Simulation summary

Crystal  Space group  Case  Functional  Result  experiment
CsCdAlSe3  C2  -  HSE06  computed least direct gap 3.03 eV  -
cesium trichlorochromate(II) (CsCrCl₃)  Cmcm  -  HSE06  volume 30 Å³/atom  CsCrCl3 (P63mc): volume = 28.38 Å³/atom (diffraction)
Ca₃IrO₆  R3̄c  -  r2SCAN  net moment 0.0 μB/atom  -
CoTiVS₄  Imma  -  r2SCAN  net moment 0.0 μB/atom  -
CsNi2OF5  I-4m2  -  r2SCAN+U  density 4.62 g/cm³; energy above competing phases 179 meV/atom; states at Fermi level 0.03 per eV per atom  -
Rb₂CrCl₂F₄  I4/mmm  -  r2SCAN+U  net moment 0.0 μB/atom  -
TiCrP  Pnma  -  r2SCAN  energy of formation -0.9 eV/atom  -
LaAlCrS₄  I4/mcm  -  r2SCAN+rVV10  volume 23 Å³/atom  -
KSrTaO4  Cmcm  -  HSE06  energy of formation -2.8 eV/atom  -
bismuth telluride iodide (BiTeI)  P3m1  -  PBEsol's harmonic phonons  zero-point shift of the gap at a fixed lattice -24 meV; shift of the gap at 300 K at a fixed lattice -77 meV  -
Mn₂Fe₃Co₄B₂  Cmmm  -  PBE  energy of formation -0.2 eV/atom  -
Si2H5Cl  Cmc21  -  r2SCAN+D4  energy of formation -0.2 eV/atom  -
B1 carborundum  -  spin-unpolarized  r2SCAN  volume 8 Å³/atom  SiC (R3m): volume = 10.33 Å³/atom (diffraction)
Sr₂MnNF₅  C2/m  -  r2SCAN+U  volume 13 Å³/atom  -
K2PtCl4  P4/mmm  -  HSE06  computed least direct gap 3.42 eV  -
GaCrTe₃  R3m  -  r2SCAN+rVV10  density 5.86 g/cm³; energy above competing phases 8 meV/atom; cohesive energy 3.27 eV/atom  -
BiMnF8  Cmmm  -  r2SCAN+U  largest atomic moment 3.12 μB; magnetisation 0.00 T; lead of parallel spins over the best other order -28 meV per magnetic atom  -
CaCu2TeBr2  P-3m1  -  HSEsol  volume 27 Å³/atom  -
LaRhBi  Pnma  -  r2SCAN  density 10.09 g/cm³; cohesive energy 4.75 eV/atom; states at Fermi level 0.88 per eV per atom  -
silver(II) chloride (AgCl₂)  P4₂/m  -  HSE06  net moment 0.0 μB/atom  -
1T-titanium(IV) telluride  P3̄m1  -  rev-vdW-DF2  energy of formation -0.7 eV/atom  formation enthalpy = -50.9 kcal/mol
YbAsO4  Cmcm  -  HSE06  computed band gap 4.3 eV  -
Ba2CuPdO4  P21/m  -  r2SCAN+rVV10  energy of formation -1.9 eV/atom  -
Ac₃Pt₄Ge₄  C2/m  -  PBEsol, harmonic  lowest optical phonon at Γ (negative if imaginary) by PBEsol 36 cm⁻¹; highest phonon at Γ without the LO shift by PBEsol 220 cm⁻¹; lowest phonon among the waves that double the cell (negative if imaginary) by PBEsol -41 cm⁻¹; most imaginary phonon (negative, or 0 if there is none) by PBEsol -41 cm⁻¹; top of the phonon spectrum by PBEsol 224 cm⁻¹  -